We ran DFT (PBE) on Cd<sub>2</sub>LaTaN<sub>4</sub> (I-4m2, no. 119) (external pressure of 6 GPa) and found that its mean atomic volume is 13.9 Å^3/atom.

We ran DFT (PBEsol) on Ba<sub>2</sub>HfTiO<sub>6</sub> (P4/mmm, no. 123) (remark: doubtful: the cells may differ in a second way, such as a distortion that only some of them made, so their differences needn't come from the stated change) and found that its mean atomic volume is 13.5 Å^3/atom.

When InGaO3 (Cm) is calculated with PET-OMAD-S (machine-learned potential), the mean atomic volume is 12.0 Å^3/atom. Experiment gives InGaO3 (P63/mmc) a volume of 11.42 Å³/atom (diffraction).

When ordered Zr<sub>0.5</sub>Ti<sub>0.5</sub>Si<sub>2</sub> (F222, no. 22) (+1.6% axial strain in the [010] direction) is calculated with PET-OMat-S (machine-learned potential), the mean atomic volume is 15.7 Å^3/atom.

We ran DFT (PBE) on MgIn<sub>2</sub>N<sub>2</sub> (R-3m, no. 166) and found that its mean atomic volume is 15.0 Å^3/atom.

We ran PET-MAD-S 1.6 (machine-learned potential) on Pb<sub>2</sub>Cd<sub>2</sub>Se<sub>2</sub>TeS (P4/mmm, no. 123) and found that its mean atomic volume is 27.1 Å^3/atom.

When ordered Hg<sub>0.8</sub>Zn<sub>0.2</sub>S (R3m, no. 160) is calculated with MACE-MPA-0 (machine-learned potential), the mean atomic volume is 25.7 Å^3/atom.

We ran Stillinger-Weber (force field) on Cd<sub>5</sub>HgS<sub>3</sub>Se<sub>3</sub> (Cm, no. 8) and found that its mean atomic volume is 26.3 Å^3/atom.